r2SCAN+U fit to orders, mean field predicts that FeSnF5 (I4) (transition: Néel) has a mean-field Néel temperature by the fit to orders of 100 K.
r2SCAN+U fit to orders, mean field predicts that MoF3 (R-3c) (transition: Néel) has a mean-field Néel temperature by the fit to orders of 57 K.
r2SCAN+U+rVV10 fit to orders, mean field gives KMnCl3 (Pm-3m) a mean-field Néel temperature by the fit to orders of 175 K.
r2SCAN+U fit to orders, mean field predicts that Ba6FeO7 (Immm) (transition: Néel) has a mean-field Néel temperature by the fit to orders of 300 K.
r2SCAN+U fit to orders, mean field predicts that β-CsCoO2 (transition: Néel) has a mean-field Néel temperature by the fit to orders of 1074 K.
r2SCAN+U+rVV10 fit to orders, mean field predicts that Rb4Fe3Cl12 (R-3m) has a mean-field Néel temperature by the fit to orders of 266 K.
r2SCAN+U fit to orders predicts that Cr2O3 (R-3c) (transition: Néel) has a mean-field Néel temperature by the fit to orders of 295 K, a Curie-Weiss temperature by the fit to orders of -163 K, a magnon bandwidth by the fit to orders of 59 meV and a magnon speed by the fit to orders of 11.8 km/s. Experimentally, it has a Curie-Weiss temperature of -485 K (Al2O3 type).
r2SCAN+U fit to orders, mean field predicts that CoI6 (P42/n) (transition: Néel) has a mean-field Néel temperature by the fit to orders of 2 K.
r2SCAN+U fit to orders, mean field predicts that TiRuF8 (P21/c) (transition: Néel) has a mean-field Néel temperature by the fit to orders of 32 K.
r2SCAN fit to orders, mean field gives half-Heusler LiMnAs (transition: Néel) a mean-field Néel temperature by the fit to orders of 371 K.
r2SCAN+rVV10 fit to orders gives BaMn2Bi2 (I4/mmm) (transition: Néel) a mean-field Néel temperature by the fit to orders of 843 K, a Curie-Weiss temperature by the fit to orders of -1319 K, a magnon bandwidth by the fit to orders of 94 meV and a magnon speed by the fit to orders of 31.0 km/s. As measured, it has a highest magnon energy of 55 meV (at 4 K, by inelastic neutron scattering, on coaligned single crystals).
r2SCAN+U+rVV10 fit to orders, mean field predicts that Mn3Fe2O6 (C2/m) (transition: Néel) has a mean-field Néel temperature by the fit to orders of 585 K.
r2SCAN+U fit to orders gives FeV2SbO8 (Cmmm) (transition: Néel) a mean-field Néel temperature by the fit to orders of 223 K, a Curie-Weiss temperature by the fit to orders of -55 K, a magnon bandwidth by the fit to orders of 121 meV and a magnon speed by the fit to orders of 12.7 km/s.
r2SCAN+U fit to orders, mean field gives AlCr3O6 (P2) (transition: Néel) a mean-field Néel temperature by the fit to orders of 268 K.
r2SCAN+U fit to orders, mean field gives Mn2CrCl6 (Pnnm) (transition: Néel) a mean-field Néel temperature by the fit to orders of 97 K.
r2SCAN+U fit to orders predicts that LaAc3Fe4O12 (P42/nmc) (transition: Néel) has a mean-field Néel temperature by the fit to orders of 961 K, a Curie-Weiss temperature by the fit to orders of -1125 K, a magnon bandwidth by the fit to orders of 99 meV and a magnon speed by the fit to orders of 35.3 km/s.
r2SCAN+U fit to orders gives KFeO2 (Pna21) (transition: Néel) a mean-field Néel temperature by the fit to orders of 1267 K, a Curie-Weiss temperature by the fit to orders of -1331 K, a magnon bandwidth by the fit to orders of 130 meV and a magnon speed by the fit to orders of 40.4 km/s.
r2SCAN fit to orders, mean field predicts that SrFe2S4 (I422) (transition: Néel) has a mean-field Néel temperature by the fit to orders of 2512 K.
r2SCAN+U fit to orders predicts that MnTeO3 (Pnma) (transition: Néel) has a mean-field Néel temperature by the fit to orders of 65 K, a Curie-Weiss temperature by the fit to orders of -72 K, a magnon bandwidth by the fit to orders of 7 meV and a magnon speed by the fit to orders of 2.6 km/s. In the lab, it shows a Curie-Weiss temperature of -130 K (orthorhombic high-pressure form, MnSeO3 type).
r2SCAN+U fit to orders gives Ni2(PO4)F (I41/amd) (transition: Néel) a mean-field Néel temperature by the fit to orders of 51 K, a Curie-Weiss temperature by the fit to orders of -27 K, a magnon bandwidth by the fit to orders of 19 meV and a magnon speed by the fit to orders of 4.8 km/s.
r2SCAN fit to orders, mean field gives BaCuFeS3 (Ama2) (transition: Néel) a mean-field Néel temperature by the fit to orders of 1588 K.
r2SCAN fit to orders, mean field predicts that Ba2Ag2NiO2Se2 (I4/mmm) (transition: Néel) has a mean-field Néel temperature by the fit to orders of 394 K.
r2SCAN+U fit to orders, mean field gives zinc-blende MnO (transition: Néel) a mean-field Néel temperature by the fit to orders of 368 K.
r2SCAN+U fit to orders predicts that CoF3 (C2/c) (transition: Néel) has a mean-field Néel temperature by the fit to orders of 525 K, a Curie-Weiss temperature by the fit to orders of -563 K, a magnon bandwidth by the fit to orders of 69 meV and a magnon speed by the fit to orders of 22.7 km/s.
r2SCAN+U+rVV10 fit to orders, mean field gives MoCl3 (P63/mcm) (transition: Néel) a mean-field Néel temperature by the fit to orders of 705 K.
r2SCAN+U fit to orders, mean field gives Sr2NiPoO6 (P21/c) (transition: Néel) a mean-field Néel temperature by the fit to orders of 107 K.
r2SCAN+U fit to orders, mean field predicts that Li2FeO3 (C2) (transition: Néel) has a mean-field Néel temperature by the fit to orders of 56 K.
r2SCAN fit to orders, mean field predicts that SrRu2O6 (P-31m) (transition: Néel) has a mean-field Néel temperature by the fit to orders of 937 K.
r2SCAN+U fit to orders, mean field gives BaMnO2 (P21/c) (transition: Néel) a mean-field Néel temperature by the fit to orders of 640 K.
r2SCAN+U fit to orders, mean field predicts that MnPtF6 (Fm-3m) (transition: Néel) has a mean-field Néel temperature by the fit to orders of 83 K.
r2SCAN+rVV10 fit to orders predicts that Co5Se4I2 (P-4m2) (transition: Néel) has a mean-field Néel temperature by the fit to orders of 515 K, a Curie-Weiss temperature by the fit to orders of -1004 K and a magnon bandwidth by the fit to orders of 117 meV.
r2SCAN+U fit to orders, mean field gives LiRuWO6 (P-421m) (transition: Néel) a mean-field Néel temperature by the fit to orders of 415 K.